Calculations on ScAu4 (space group I4/m) with r2SCAN meta-GGA (remark: without LO-TO splitting) yield a maximum zone-center phonon frequency (no LO-TO splitting) of 212 cm-1. With PET-OMat-S (machine-learned potential), we obtain for CuRh₂Al₄ (space group #65) (remark: without LO-TO splitting) a maximum zone-center phonon frequency (no LO-TO splitting) of 360 cm-1. With DFT (PBEsol), we obtain for Cs2TeCl4I2 (space group I4/mmm) (at 4.5 GPa) (remark: without LO-TO splitting) a maximum zone-center phonon frequency (no LO-TO splitting) of 286 cm-1. With DFT (PBEsol), we obtain for Al6P5As (space group C222) (+1.6% uniaxial strain along [010]) (remark: without LO-TO splitting) a maximum zone-center phonon frequency (no LO-TO splitting) of 444 cm-1. With PET-OMAD-S (machine-learned potential), we obtain for Ca₂GeTe₃ (space group #164) (remark: without LO-TO splitting) a maximum zone-center phonon frequency (no LO-TO splitting) of 220 cm-1. With HSE06 hybrid DFT, we obtain for HfCoZn (space group #63) (-0.75% uniaxial strain along [100]) (remark: without LO-TO splitting) a maximum zone-center phonon frequency (no LO-TO splitting) of 263 cm-1. With r2SCAN meta-GGA, we obtain for CsBeBrCl₂ (space group #9) (+2.4% uniaxial strain along [100], other dimensions held) (remark: without LO-TO splitting) a maximum zone-center phonon frequency (no LO-TO splitting) of 594 cm-1. Calculations on Hf₃S₂Se₂Te₂ (space group #156) (-2.25% biaxial strain in the (0001) plane) with r2SCAN+D3(BJ) (remark: without LO-TO splitting) yield a maximum zone-center phonon frequency (no LO-TO splitting) of 309 cm-1. Calculations on Ba2CaNbO6 (space group C2/m) with DFT (PBEsol) (remark: without LO-TO splitting) yield a maximum zone-center phonon frequency (no LO-TO splitting) of 736 cm-1. Calculations on CsMgBr₃ (caesium magnesium bromide) (space group #194) with DFT (PBEsol) (remark: without LO-TO splitting) yield a maximum zone-center phonon frequency (no LO-TO splitting) of 329 cm-1. With HSE06 hybrid DFT, we obtain for MgCdSnS₃ (space group #156) (-0.5% biaxial strain in the (11-20) plane) (remark: without LO-TO splitting) a maximum zone-center phonon frequency (no LO-TO splitting) of 302 cm-1. With HSE06+D3(BJ), we obtain for BiSbAlS₄I (space group #8) (remark: without LO-TO splitting) a maximum zone-center phonon frequency (no LO-TO splitting) of 394 cm-1. With DFT-LDA, we obtain for Sr₂SeH₂ (space group #139) (remark: without LO-TO splitting) a maximum zone-center phonon frequency (no LO-TO splitting) of 951 cm-1. With PET-OMat-S (machine-learned potential), we obtain for CsNaGe₂H₆ (space group #6) (remark: without LO-TO splitting) a maximum zone-center phonon frequency (no LO-TO splitting) of 1762 cm-1. With SevenNet-0 (machine-learned potential), we obtain for MgYScAu₂ (space group #119) (remark: without LO-TO splitting) a maximum zone-center phonon frequency (no LO-TO splitting) of 256 cm-1. With DFT (PBEsol), we obtain for HfTaNbC3 (space group P4mm) (remark: without LO-TO splitting) a maximum zone-center phonon frequency (no LO-TO splitting) of 647 cm-1. With DFT (PBEsol), we obtain for Al₂SSe₂ (space group #9) (remark: without LO-TO splitting) a maximum zone-center phonon frequency (no LO-TO splitting) of 482 cm-1. Calculations on CsCdBiBr₆ (space group #149) with r2SCAN+D3(BJ) (remark: without LO-TO splitting) yield a maximum zone-center phonon frequency (no LO-TO splitting) of 163 cm-1. Calculations on InAl2GaBAs5 (space group Cm) (+3% biaxial strain in the (001) plane, other dimensions held) with HSE06 hybrid DFT (remark: without LO-TO splitting) yield a maximum zone-center phonon frequency (no LO-TO splitting) of 575 cm-1. Calculations on CsRbAu2O4 (space group Amm2) (at 1 GPa) with SevenNet-0 (machine-learned potential) (remark: without LO-TO splitting) yield a maximum zone-center phonon frequency (no LO-TO splitting) of 551 cm-1. With PET-OMAD-S (machine-learned potential), we obtain for Nb₄C₂SiSn (space group #187) (remark: without LO-TO splitting) a maximum zone-center phonon frequency (no LO-TO splitting) of 616 cm-1. With MACE-MPA-0 (machine-learned potential), we obtain for MgAgPdZn (space group #216) (remark: without LO-TO splitting) a maximum zone-center phonon frequency (no LO-TO splitting) of 232 cm-1. With PET-OMat-S (machine-learned potential), we obtain for WO3 (space group P-421m) (-2.25% biaxial strain in the (100) plane, other dimensions held) (remark: without LO-TO splitting) a maximum zone-center phonon frequency (no LO-TO splitting) of 995 cm-1. Calculations on Na₂Cs (space group #194) with PET-OMAD-S (machine-learned potential) (remark: without LO-TO splitting) yield a maximum zone-center phonon frequency (no LO-TO splitting) of 120 cm-1. Calculations on Be₂CdZnTe₄ (space group #82) with DFT (PBEsol) (remark: without LO-TO splitting) yield a maximum zone-center phonon frequency (no LO-TO splitting) of 474 cm-1. With PET-OMat-S (machine-learned potential), we obtain for ZnO (space group P3m1) (-1.2% biaxial strain in the (0001) plane) (remark: without LO-TO splitting) a maximum zone-center phonon frequency (no LO-TO splitting) of 531 cm-1. As measured, ZnO (P63mc) has a highest zone-centre phonon of 552 cm⁻¹ (the silent B1 mode, at 10 K, by inelastic neutron scattering, on a single crystal). Calculations on NbRuNiAl (space group #119) with r2SCAN meta-GGA (remark: without LO-TO splitting) yield a maximum zone-center phonon frequency (no LO-TO splitting) of 339 cm-1. Calculations on Sc₂SnAs (space group #166) with DFT (PBEsol) (remark: without LO-TO splitting) yield a maximum zone-center phonon frequency (no LO-TO splitting) of 278 cm-1. Calculations on CuHg₂GaTe₄ (space group #8) (on the lattice of CuHg2InTe4) with r2SCAN meta-GGA (remark: without LO-TO splitting) yield a maximum zone-center phonon frequency (no LO-TO splitting) of 182 cm-1. With PET-OMAD-S (machine-learned potential), we obtain for SrZnO2 (space group R-3m) (at 12 GPa) (remark: without LO-TO splitting) a maximum zone-center phonon frequency (no LO-TO splitting) of 830 cm-1. With r2SCAN meta-GGA, we obtain for MoSi2-type Ti₂Pd (-0.75% uniaxial strain along [100]) (remark: without LO-TO splitting) a maximum zone-center phonon frequency (no LO-TO splitting) of 320 cm-1. Calculations on RbPtH₂ (space group #63) with PET-MAD-S 1.6 (machine-learned potential) (remark: without LO-TO splitting) yield a maximum zone-center phonon frequency (no LO-TO splitting) of 1508 cm-1.